First-principles data

- HfZrN2O (I4mm): LDA+U calculated minimum direct band gap 1.937 eV
- 4H-SiC (P63mc): HSE06 hybrid DFT calculated minimum direct band gap 4.410 eV, direction-averaged hole mass mh (harmonic mean) 0.583 m0 [expt.: hole mass 1 m_e (4H, 300 K); SiC (3C, F-43m): smallest direct gap 6.0 eV (298 K)]
- γ-trisilicon tetranitride (Fd-3m): GFN1-xTB (tight binding) calculated minimum direct band gap 4.548 eV [expt.: band gap 5.05 eV]
- rhombohedral Al2In4P3Sb2As (R3), -1.5% biaxial strain in the (10-10) plane: GW (G0W0 from r²SCAN) calculated minimum direct band gap 0.534 eV
- rhombohedral Zn6MgTe7 (R3m): HSE06 hybrid DFT (remark: doubtful: the k-mesh, or the interpolation on it, may be too coarse) calculated minimum direct band gap 2.262 eV
- trigonal Hg3SSe2 (P3m1), +1% uniaxial strain along [0001]: CAM-B3LYP calculated minimum direct band gap 2.206 eV
- monoclinic MoSr3O6 (C2/m): GW (G0W0 from r²SCAN) calculated minimum direct band gap 4.141 eV
- monoclinic Nb2O5 (niobia) (C2/m), +2.25% shear strain between [100] and [010]: DD-r²SCANH calculated minimum direct band gap 5.253 eV [expt.: unstrained Nb2O5 (orthorhombic, Pbam): band gap 3.5 eV]
- molybdic oxide-II (P21/m), -1.5% biaxial strain in the (001) plane: HSE06 hybrid DFT calculated minimum direct band gap 3.874 eV, 50th-percentile optical transition energy 7.098 eV [expt.: MoO3 (orthorhombic alpha-MoO3, Pnma): smallest direct gap 3.2 eV (nanostructure, diffuse reflectance spectroscopy)]
- tetragonal HfCa2Se4 (I4/mmm): HSE06 hybrid DFT calculated minimum direct band gap 1.007 eV
- tetragonal AuH4WNTe4 (I-4): TPSSh calculated minimum direct band gap 1.337 eV
- cubic CuSr2Sb (Fm-3m), on the lattice of Sr2AuSb: WC calculated minimum direct band gap 0.435 eV
- Ga3Al4P6As (R3m): GW (G0W0 from r²SCAN) calculated minimum direct band gap 2.632 eV
- orthorhombic Al3InAsSb3 (Pmm2): r2SCAN meta-GGA calculated minimum direct band gap 0.940 eV
- Zn4AtI7 (Cm): SCAN+rVV10 calculated minimum direct band gap 1.766 eV
- tetragonal B4P3Bi (I-42m): HSE06 hybrid DFT calculated minimum direct band gap 1.688 eV, direction-averaged hole mass mh (harmonic mean) 0.266 m0